At the DFT (r2SCAN) level, Cu as a dilute alloying solute in W shows a W-site substitutional solution enthalpy of Cu of 1.58 eV, a solution energy of Cu on the W site at saturation of 1.58 eV, a volume change per Cu atom substituting for W of -3.0 Å3 and a Cu_W–vacancy binding energy of 0.27 eV.
According to DFT (PBEsol), CCTO (CaCu3Ti4O12) has a total magnetic moment per atom of 0.00 μB/atom.
At the r2SCAN+rVV10 level, Ca2CuAg in Amm2 shows a total magnetic moment per atom of 0.00 μB/atom.
At the r2SCANh level, PbSn15S32 in R-3m, no. 166 shows a total magnetic moment per atom of 0.00 μB/atom.
According to HSEsol, K16Bi7AlCl40 in Cm, no. 8 has a theoretical electronic band gap of 4.35 eV.
According to DFT (LDA), low-temperature Ru2Ge3 has a V/N of 14.7 Å³ per atom. In the lab, Ru2Ge3 (Pbcn) shows a volume of 14.68 Å³/atom (diffraction).
At the RPBE level, Nb2Sn (110) in I4/mmm, no. 139 shows an Ead of H using RPBE of -0.69 eV.
According to r2SCAN+rVV10, MgTe2O5 in Pbcn has a calculated density of 5.21 g/cm³, a ΔE vs. competing phases of 12 meV/atom and a cohesive energy per atom of 4.29 eV/atom.
According to DFT (r2SCAN), U2Co21B6 in Fm-3m has an E_f of -0.18 eV/atom.
At the hybrid DFT (HSE06) level, SrPrInO4 in P212121, no. 19 shows a V/N of 15.4 Å³ per atom.
At the r2SCAN+rVV10 level, Va_{Se}^0 in K2Pt3SnSe6 in R-3m, no. 166 (Se-rich) shows a defect formation energy of 3.09 eV.
According to RPBE, V5Ga2C3 (01-12) in R-3m, no. 166 has a ΔE_ads of undissociated NH3 at the RPBE level of -0.66 eV.